First-principles data

At the PBE+D3 level, rock salt SnTe (Fm$\bar{3}$m) shows an elastic stiffness constant C$_{33}$ of 138 GPa, an elastic stiffness constant C$_{44}$ of 16.6 GPa and an elastic stiffness constant C$_{66}$ of 16.6 GPa. In experiments on it, the C44 is 9.69 GPa (298 K).
According to optB88-vdW, GdB6 (Pm-3m) has an elastic stiffness constant C$_{33}$ of 461 GPa, an elastic stiffness constant C$_{44}$ of 53.8 GPa and an elastic stiffness constant C$_{66}$ of 53.8 GPa. Experiment gives it a C44 of 42 GPa (single crystal, 200 K, ultrasonic).
At the vdW-DF2 level, PrAlO3 (R-3c) shows an elastic stiffness constant C$_{33}$ of 372 GPa, an elastic stiffness constant C$_{44}$ of 105 GPa and an elastic stiffness constant C$_{66}$ of 110 GPa.
According to revTPSS, alpha-W has an elastic stiffness constant C$_{33}$ of 567 GPa, an elastic stiffness constant C$_{44}$ of 161 GPa and an elastic stiffness constant C$_{66}$ of 161 GPa. Experiment gives W (Im-3m) a C44 of 152 GPa (cubic, single crystal).
According to DFT-r2SCAN, Y$_{3}$Ga$_{5}$O$_{12}$ garnet has an elastic stiffness constant C$_{33}$ of 285 GPa, an elastic stiffness constant C$_{44}$ of 93.0 GPa and an elastic stiffness constant C$_{66}$ of 93.0 GPa. Experimentally, it has a C44 of 95.52 GPa (garnet, single crystal).
According to DFT-r2SCAN, rock salt AgCl (Fm$\bar{3}$m) has an elastic stiffness constant C$_{33}$ of 70.1 GPa, an elastic stiffness constant C$_{44}$ of 5.6 GPa and an elastic stiffness constant C$_{66}$ of 5.6 GPa. Measurements on AgCl (Fm-3m) find a C44 of 6.25 GPa (NaCl structure, single crystal, 298 K).
According to DFT-r2SCAN, alpha-Ta has an elastic stiffness constant C$_{33}$ of 275 GPa, an elastic stiffness constant C$_{44}$ of 76.7 GPa and an elastic stiffness constant C$_{66}$ of 76.7 GPa. Experimentally, it has a C44 of 82 GPa (bcc).
At the revPBE+D3 level, rock salt TaC shows an elastic stiffness constant C$_{33}$ of 805 GPa, an elastic stiffness constant C$_{44}$ of 186 GPa and an elastic stiffness constant C$_{66}$ of 186 GPa. Measurements on it find a C44 of 153 GPa (B1, single crystal, ultrasonics).
At the revPBE+D3 level, Mn3Sn (P63/mmc) shows an elastic stiffness constant C$_{33}$ of 256 GPa, an elastic stiffness constant C$_{44}$ of 41.0 GPa and an elastic stiffness constant C$_{66}$ of 77.8 GPa. In experiments on it, the C33 is 165.3 GPa (hexagonal kagome, antiferromagnetic, single crystal, 300 K, resonant ultrasound spectroscopy), the C44 is 52 GPa (hexagonal kagome, antiferromagnetic, single crystal, 300 K, resonant ultrasound spectroscopy) and the C66 is 50.8 GPa (hexagonal kagome, antiferromagnetic, single crystal, 300 K, resonant ultrasound spectroscopy).
At the r2SCAN+rVV10 level, α-quartz-type GaAsO$_{4}$ shows an elastic stiffness constant C$_{33}$ of 109 GPa, an elastic stiffness constant C$_{44}$ of 27.3 GPa and an elastic stiffness constant C$_{66}$ of 15.8 GPa. When it is measured, the C33 is 103.5 GPa (single crystal, Brillouin spectroscopy), the C44 is 30.7 GPa (single crystal, Brillouin spectroscopy) and the C66 is 19.1 GPa (by Brillouin spectroscopy, on a single crystal).
At the DFT-r2SCAN level, zinc telluride (ZnTe) (F$\bar{4}$3m) shows an elastic stiffness constant C$_{33}$ of 71.9 GPa.
At the AM05 level, LuNi$_{2}$B$_{2}$C (I4/mmm) shows an elastic stiffness constant C$_{33}$ of 327 GPa, an elastic stiffness constant C$_{44}$ of 59.5 GPa and an elastic stiffness constant C$_{66}$ of 155 GPa. Experiment gives it a C33 of 306.8 GPa (77 K, ultrasonic phase method), a C44 of 59.7 GPa (77 K, ultrasonic phase method) and a C66 of 157.1 GPa (77 K, ultrasonic phase method).
At the revTPSS level, c-Si shows an elastic stiffness constant C$_{33}$ of 157 GPa, an elastic stiffness constant C$_{44}$ of 75.6 GPa and an elastic stiffness constant C$_{66}$ of 75.6 GPa. When Si (Fd-3m) is measured, the C33 is 166.1 GPa (single crystal, sample axes, axes 1 and 2 not cube axes, laser ultrasonics group velocity) and the C44 is 79.6 GPa (diamond, single crystal, pure).
According to rev-vdW-DF2, tetragonal TlInSe2 (I4/mcm) has an elastic stiffness constant C$_{33}$ of 75.1 GPa, an elastic stiffness constant C$_{44}$ of 12.7 GPa and an elastic stiffness constant C$_{66}$ of 11.8 GPa. Measurements on it find a C33 of 83.54 GPa (single crystal, ultrasonic pulse-echo overlap), a C44 of 11.88 GPa (single crystal, ultrasonic pulse-echo overlap) and a C66 of 11.24 GPa (single crystal, ultrasonic pulse-echo overlap).
At the optB86b-vdW level, B1 SrTe shows an elastic stiffness constant C$_{33}$ of 87.2 GPa, an elastic stiffness constant C$_{44}$ of 15.0 GPa and an elastic stiffness constant C$_{66}$ of 15.0 GPa.
According to optB86b-vdW, δ3-MoN has an elastic stiffness constant C$_{33}$ of 752 GPa, an elastic stiffness constant C$_{44}$ of 268 GPa and an elastic stiffness constant C$_{66}$ of 178 GPa.
According to RPBE, Cr$_{2}$GeC MAX phase (P6$_{3}$/mmc) has an elastic stiffness constant C$_{33}$ of 301 GPa, an elastic stiffness constant C$_{44}$ of 91.1 GPa and an elastic stiffness constant C$_{66}$ of 73.2 GPa.
According to BLYP, BiCuOSe (P4/nmm) has an elastic stiffness constant C$_{33}$ of 81.2 GPa, an elastic stiffness constant C$_{44}$ of 2.3 GPa and an elastic stiffness constant C$_{66}$ of 28.8 GPa.
According to revPBE+D3, niobium iron antimonide (NbFeSb) (F$\bar{4}$3m) has an elastic stiffness constant C$_{33}$ of 352 GPa, an elastic stiffness constant C$_{44}$ of 76.2 GPa and an elastic stiffness constant C$_{66}$ of 76.2 GPa.
At the LAK level, dhcp La (P6$_{3}$/mmc) shows an elastic stiffness constant C$_{33}$ of 48.1 GPa, an elastic stiffness constant C$_{44}$ of 11.6 GPa and an elastic stiffness constant C$_{66}$ of 13.1 GPa.
According to HSEsol, cyanospinel K$_{2}$Zn(CN)$_{4}$ has an elastic stiffness constant C$_{33}$ of 26.9 GPa, an elastic stiffness constant C$_{44}$ of 3.8 GPa and an elastic stiffness constant C$_{66}$ of 3.8 GPa.
At the PBE+D3 level, 2H-SnS$_{2}$ (P$\bar{3}$m1) shows an elastic stiffness constant C$_{33}$ of 29.5 GPa, an elastic stiffness constant C$_{44}$ of 11.3 GPa and an elastic stiffness constant C$_{66}$ of 46.7 GPa. Experimentally, it has a C33 of 39 GPa (2H (also labelled 1T), trigonal berndtite, single crystal, 295 K, rho*v_L^2 from time-domain Brillouin scattering velocity).
According to vdW-DF-cx, zinc blende AlAs (F$\bar{4}$3m) has an elastic stiffness constant C$_{33}$ of 107 GPa, an elastic stiffness constant C$_{44}$ of 52.6 GPa and an elastic stiffness constant C$_{66}$ of 52.6 GPa. In the lab, it shows a C44 of 57.2 GPa (zinc blende, 300 K).
According to BEEF-vdW, rock salt EuS (Fm$\bar{3}$m) has an elastic stiffness constant C$_{33}$ of 119 GPa, an elastic stiffness constant C$_{44}$ of 27.3 GPa and an elastic stiffness constant C$_{66}$ of 27.3 GPa. Experiment gives it a C44 of 27 GPa (ultrasonic velocity).
At the RPBE level, cubic Y$_{2}$O$_{3}$ (Ia$\bar{3}$) shows an elastic stiffness constant C$_{33}$ of 199 GPa, an elastic stiffness constant C$_{44}$ of 66.7 GPa and an elastic stiffness constant C$_{66}$ of 66.7 GPa. Experimentally, it has a C44 of 74.6 GPa (single crystal, 295 K, Brillouin spectroscopy).
At the vdW-DF-cx level, mullite-type Bi$_{2}$Ga$_{4}$O$_{9}$ shows an elastic stiffness constant C$_{33}$ of 203 GPa, an elastic stiffness constant C$_{44}$ of 61.9 GPa and an elastic stiffness constant C$_{66}$ of 70.6 GPa.
At the DFT-HSE06 level, A15 Mo$_{3}$Si (Pm$\bar{3}$n) shows an elastic stiffness constant C$_{33}$ of 532 GPa, an elastic stiffness constant C$_{44}$ of 130 GPa and an elastic stiffness constant C$_{66}$ of 130 GPa. As measured, it has a C44 of 130 GPa (single crystal, nanoindentation).
At the BLYP level, chromium gallium carbide (Cr$_{2}$GaC) (P6$_{3}$/mmc) shows an elastic stiffness constant C$_{33}$ of 258 GPa, an elastic stiffness constant C$_{44}$ of 94.8 GPa and an elastic stiffness constant C$_{66}$ of 90.8 GPa.
At the r2SCAN+D3 level, orthorhombic CsPbBr$_{3}$ shows an elastic stiffness constant C$_{33}$ of 19.4 GPa, an elastic stiffness constant C$_{44}$ of 6.2 GPa and an elastic stiffness constant C$_{66}$ of 7.3 GPa.
At the AM05 level, CsCl-type TiFe shows an elastic stiffness constant C$_{33}$ of 419 GPa, an elastic stiffness constant C$_{44}$ of 78.1 GPa and an elastic stiffness constant C$_{66}$ of 78.1 GPa. Measurements on TiFe (Pm-3m) find a C44 of 74.9 GPa (B2 (CsCl type), ultrasonic resonance and velocity).
According to MS2, magnesite (MgCO$_{3}$) has an elastic stiffness constant C$_{33}$ of 157 GPa, an elastic stiffness constant C$_{44}$ of 58.1 GPa and an elastic stiffness constant C$_{66}$ of 97.2 GPa. Experiment gives it a C33 of 156 GPa (ultrasonic), a C44 of 58.4 GPa (Brillouin scattering) and a C66 of 93 GPa (Brillouin scattering).
According to revTPSS, delafossite CoPdO$_{2}$ has an elastic stiffness constant C$_{33}$ of 568 GPa, an elastic stiffness constant C$_{44}$ of 52.2 GPa and an elastic stiffness constant C$_{66}$ of 98.3 GPa.